First-principles data

[DFT-r2SCAN] YSc2Ni3, film, in (110) orientation,, roughly 9 Å in thickness, outermost Sc sites occupied by Hf: work function Φ = 3.5 eV
[r2SCAN+rVV10] Mo2STe3 (space group P-6m2), S_Mo⁰ center (site 2 of 3), 36-atom supercell: average outward displacement of the defect's nearest neighbors = 0.135 Å, maximum host-atom displacement = 0.297 Å
[DFT-HSE06] ZnSnPAs (space group I212121), Au substituting for Zn, 1 in 8: calculated largest spacing between adjacent energy levels near the Fermi level = 0.622 eV, calculated energy gap between occupied and unoccupied states = 0.000 eV
[OFR2] clinopyroxene magnesium metagermanate, Au_Mg center (site 2 of 2), 12.5% Au doping (remark: doubtful): calculated largest spacing between adjacent energy levels near the Fermi level = 0.849 eV [experiment: undoped MgGeO3 (Pbca): optical gap 5.68 eV (polycrystal, 295 K, diffuse reflectance)]
[SevenNet-0 (machine-learned potential)] Sc5Co2Ag (space group Fmmm), Pd substituting for Ag, 1 in 4: substitution energy E_sub = -1.2 eV
[r2SCAN0] HP3-silicon(IV) sulfide, Ru_Si center, sublattice concentration 1/8: calculated energy gap between occupied and unoccupied states = 2.448 eV
[DFT-PBEsol] InAl4P5 (space group I-4): ΔE_f = -0.5 eV atom⁻¹
[SCAN+rVV10] Sc3In5 (space group Cmmm), Sc_In⁰ center (site 3 of 3), 32-atom supercell: electronic density of states near the Fermi level (within about 0.4 eV) = 0.636 states/eV per atom
[DFT-r2SCAN] Yb4As3 (space group I-43d): electronic density of states near the Fermi level (within about 0.4 eV) = 0.608 states/eV per atom
[DFT-HSE06] wolframite-type GaTaO4 (space group P2/c), (010) surface, 5.6 Å film (remark: doubtful: the cells may differ in a second way, such as a distortion that only some of them made, so their differences needn't come from the stated change): calculated energy gap = 5.3 eV [experiment: bulk GaTaO4 (P2/c): band gap 4.61 eV (powder, diffuse reflectance)]
[DFT-HSE06] Y3NiIn2Ga3 (space group P-62m), (10-10)-oriented surface, thickness t = 12.3 Å: work function Φ = 3.6 eV
[DFT-r2SCAN] AgZn4 (space group I4/mmm), (001)-oriented surface, thickness t = 9.6 Å: surface energy σ = 1.2 J/m²
[HISS] ZnTiF6 (space group R-3), (11-20) surface, 13.3 Å film: E_vac − E_VBM = 11.1 eV
[DFT-r2SCAN] Mg6PtGa2 (space group P-62m): ΔE_f = -0.4 eV atom⁻¹
[rev-vdW-DF2] B2NP (space group Pmc2_1), Te_P center, sublattice concentration 1/16 (remark: doubtful: it includes the strain energy of another functional's geometry): substitution energy E_sub = 5.7 eV
[PET-MAD-S 1.6 (machine-learned potential)] Ti4TaRu3Al2 (space group P4mm), (110)-oriented surface, thickness t = 6.4 Å: surface energy σ = 2.1 J/m²